InGaO3 [R-3]; PBE; atomic volume 11.6 Å³/atom; vs experiment: InGaO3 (P63/mmc): volume = 11.42 Å³/atom (diffraction)
Ni$_{2}$GeSi [Pmc2$_{1}$]; LDA; atomic volume 12.2 Å³/atom
MgCdZn$_{2}$O$_{4}$ [I$\bar{4}$2m]; WC; atomic volume 12.9 Å³/atom
La$_{9}$Pd$_{5}$Pt [P1]; PBEsol; atomic volume 26.7 Å³/atom
CsCl-type NiAl; PBE; atomic volume 12.1 Å³/atom; vs experiment: volume = 11.96 Å³/atom (diffraction)
NaAlGe [P4/nmm]; r2SCAN; atomic volume 21.0 Å³/atom; vs experiment: volume = 21.46 Å³/atom (diffraction)
CdAlGaSe4 [I-4]; LDA; atomic volume 24.5 Å³/atom
CaCd$_{2}$As$_{2}$ [P$\bar{3}$m1]; CHGNet 0.3.0 (machine-learned potential); atomic volume 24.9 Å³/atom; vs experiment: volume = 23.99 Å³/atom (diffraction)
In2AlGaO6 [R3]; PBEsol; atomic volume 10.6 Å³/atom
HfTi$_{2}$SnO$_{8}$ [P3m1]; PBE; atomic volume 27.2 Å³/atom
TiSnSi$_{8}$C$_{10}$ [R3m]; PBE; atomic volume 11.3 Å³/atom
α-Rh$_{2}$O$_{3}$; optB88-vdW; atomic volume 10.9 Å³/atom
In$_{3}$AlN$_{4}$ [P3m1]; PBEsol; atomic volume 14.2 Å³/atom
Cr$_{3}$TaCN$_{3}$ [P3m1]; MACE-MPA-0 (machine-learned potential); atomic volume 9.2 Å³/atom
MgCdTe2 [P3m1]; PET-OMat-S (machine-learned potential); atomic volume 35.4 Å³/atom
GaHfP$_{2}$F [Amm2]; PET-MAD-S 1.6+D3(BJ) (machine-learned potential); atomic volume 18.5 Å³/atom